First-principles data

| Crystal | Symmetry | Functional | Mean atomic volume [A^3/atom] | expt. |
|---|---|---|---|---|
| MgS | P6₃mc | DFT-PBEsol | 23 | MgS (Fm-3m): volume 17.61 Å³/atom (diffraction) |